[PBEsol] Pb2CdSeTe2 (space group P3m1, no. 156): bulk modulus K = 51 GPa
[HSE06] 2H-AgAlO2(10-10) slab, 12.5 Å thick layer: calculated electronic band gap = 2.48 eV; vs measured: bulk AgAlO2 (Pna21): band gap 2.8 eV (powder)
[LDA+SOC] UGe3 (space group Pm-3m): calculated electronic band gap = 0.00 eV; vs measured: band gap 0 eV (a metal, no gap)
[r2SCAN] Pd5Ag2Bi (space group C2/m, no. 12), neutral palladium antisite on the bismuth site, 32-site supercell: DOS within ~0.4 eV of EF = 0.609 states/eV per atom
[PBEsol] TaNb2(001) slab (space group I4/mmm, no. 139), 19.7 Å thick layer: DOS within ~0.2 eV of EF = 1.265 states/eV per atom
[PET-MAD-S 1.6 (machine-learned potential)] BeHg3S4 (space group P1, no. 1), aluminum dopant on a mercury site (site 3 of 3), 1 of 12 replaced: substitution energy = -2.63 eV
[PBEsol] MgZr2Mo (space group P4/mmm, no. 123), neutral molybdenum antisite on the magnesium site, 32-site supercell: DOS within ~0.4 eV of EF = 0.970 states/eV per atom
[HISS+SOC] BeTlBr3 (space group C2/m): calculated direct band gap = 4.778 eV, reciprocal of the direction-averaged inverse hole effective mass = 1.498 m₀